Calculated properties

With revTPSS, we obtain for Cu2Sb-type MnAlGe (P4/nmm) a density of states within about 0.4 eV of the Fermi energy of 0.426 states/eV per atom, a spin polarisation near the Fermi level of -8.80 % and a largest atomic spin magnetic moment of 2.022 Bohr magnetons. When it is measured, the ordered moment is 1.4 μB (powder, for Mn, neutron diffraction).
With r2SCAN meta-GGA, we obtain for TiRuTe(110) surface (F-43m, #216) (slab thickness = 10.7 Å) an ionization potential of 4.09 eV.
Calculations on NbSiC₂(10-10) surface (P6₃mc, #186) (slab thickness = 5.5 Å) with DFT-LDA yield a conduction band minimum below the vacuum level of 5.17 eV.
Calculations on the (010) surface of TaNbAsP (Imm2) (3.4 Å film) with DFT (PBEsol) yield an ionization potential of 4.92 eV.
Calculations on Sn₃Ge(11-20) surface (P3m1, #156) (6.8 Å slab, dangling bonds saturated with H) with PBE+D3(BJ) yield a surface formation energy with respect to the bulk and H₂ molecules of 0.550 J m⁻².
With DFT (PBE), we obtain for cubic indium monoarsenide (F-43m, #216) an atomic volume of 29.7 A^3/atom. In experiments on it, the volume is 27.79 Å³/atom (diffraction).
Calculations on ZrTiC₂(010) surface (Pmmn, #59) (slab thickness = 9.0 Å) with DFT (PBEsol) yield a density of states within about 0.2 eV of the Fermi energy of 0.161 states/eV per atom.
Calculations on NbTaC (P3m1, #156) with DFT (PBE) yield a computed band gap of 0.00 eV.
Calculations on wurtzite boron monophosphide (P6₃mc, #186) with DFT-LDA yield a computed largest spacing between adjacent energy levels near the Fermi level of 1.041 eV and a computed HOMO-LUMO gap of 1.041 eV. In experiments on BP (F-43m), the band gap is 2.0 eV (300 K).
With DFT (PBE), we obtain for the (101) surface of CoNiSi4 (P4/mmm) (9.2 Å film) a work function Φ of 5.09 eV.
With SevenNet-0 (machine-learned potential), we obtain for a substitutional Ag impurity at the Ru site in orthorhombic ruthenium diboride (1 out of 16) a substitution energy of 3.66 eV.
With revPBE, we obtain for Al4AsPSb2 (Cm) (remark: doubtful: it includes the strain energy of another functional's geometry) a mixing energy relative to Al₂AsSb and Al₂PSb in the Cm structure of 1.834 meV/atom.